Au4Sc4TeSe7 [Pm] | GGA-PBEsol | hole effective mass (harmonic mean over directions) 0.442 m_e
CoPt6Fe5 [Cmmm, orthorhombic] | GGA-PBEsol | calculated energy gap 0.00 eV
W2Fe6SiGe3 [I4mm], -1.2% biaxial strain in the (001) plane | MVS | density of electronic states g(E) within roughly 0.4 eV on either side of the Fermi level 0.658 states/eV per atom
AlB4N5 [I-4, tetragonal] | GFN1-xTB (tight binding) | lowest zone-centre optic mode frequency (negative when imaginary) 383.3 1/cm
CaFe5 [P6/mmm, hexagonal] | PET-OMat-S (machine-learned potential) | atomic volume 14.6 Å3/atom
SnSiO3 [R3m, rhombohedral] | GGA-PBEsol | direction-averaged optical dielectric constant 6.930 | orientationally averaged refractive index in the long-wavelength limit 2.633
ScCo [Cmcm, orthorhombic], constrained to the YCo lattice | GGA-PBEsol | net spin moment 0.19 μ_B/atom
Mn3FeCo2Ni6 [Pmm2, orthorhombic], +1% isotropic strain within the (001) plane | HISS | calculated energy gap 0.00 eV
Co4CuSe8 [F-43m], +1% biaxial strain in the (111) plane | r²SCAN | density of electronic states g(E) within roughly 0.4 eV on either side of the Fermi level 0.516 states/eV per atom | strain energy per atom 0.984 meV atom⁻¹ | average in-plane stress (tensile positive) 1.004 GPa
GaAl5SbAs5 [Pmm2, orthorhombic], sheared by +3% between the [100] and [010] axes | GFN1-xTB (tight binding) | strain energy per atom 1.138 meV atom⁻¹ | shearing stress (τ) 0.534 GPa
C9H8BrNO [P-1, triclinic], pressurized to 8 GPa | r²SCAN+D3(BJ) | lattice parameter along the a axis 6.849 Å | unit-cell parameter b 6.940 Å | unit-cell parameter c 8.393 Å | ρ 2.397 g/cm³ | avg. NN distance rNN 1.175 Å | shortest C–neighbor distance in the first coordination shell 1.074 Å [observed: C9H8BrNO (P-1): a = 7.471, b = 7.526, c = 9.411 Å (298 K, X-ray diffraction, on the paper's own axes)]
Ca2La2CuAgO8 [Amm2, orthorhombic], constrained to the Ba2La2CuAgO8 lattice | BEEF-vdW | density of electronic states g(E) within roughly 0.4 eV on either side of the Fermi level 0.283 states/eV per atom
Sn3PbO8 [Immm, orthorhombic] | GGA-PBEsol | atomic volume 12.7 Å3/atom
Sr2AgAl [P21/m, monoclinic] | BEEF-vdW | formation enthalpy -0.21 eV/atom
AgSb2F12 [P-1, triclinic], +1.6% isotropic strain within the (001) plane | r²SCAN+D3(BJ) (remark: doubtful: the average over energy may be far from the value at the Fermi level itself, and can even change the other way) | density of electronic states g(E) within roughly 0.4 eV on either side of the Fermi level 0.208 states/eV per atom
ordered Zr0.75Ti0.25O2 [I-42m, tetragonal], +0.8% isotropic strain within the (001) plane | revM06 | calculated smallest direct gap 7.353 eV
beta-quartz GeO2 [P6222, hexagonal] | GGA-PBEsol | calculated smallest direct gap 3.245 eV [observed: GeO2 (rutile, P42/mnm): band gap = 4.68 eV (10 K, optical absorption)]
B2Al4As5P [P3m1, trigonal] | SevenNet-l3i5 (machine-learned potential) | lowest zone-centre optic mode frequency (negative when imaginary) 42.32 1/cm
MgBeMn2Te4 [Cm, monoclinic], uniaxially strained by +4.5% along [010] | PBEsol+DMFT | largest local d moment surviving at long times in the paramagnet 4.759 Bohr magnetons | maximum short-time (τ = 0) d-shell moment 4.784 Bohr magnetons
Ti2ZnN [R-3m, rhombohedral] | SCAN | calculated energy gap 0.00 eV
BeMnS2 [I-42d, tetragonal] | DFT-LDA | formation enthalpy -0.77 eV/atom
BaFeCoP2 [F222, orthorhombic] | HISS | calculated energy gap 0.00 eV
Co2Al [P63/mmc, hexagonal], constrained to the Pd2Al lattice | SCAN | net spin moment 1.16 μ_B/atom
scheelite SrWO4 [I41/a, tetragonal], sheared by +4.5% between the [001] and [100] axes | HSE | calculated energy gap 5.94 eV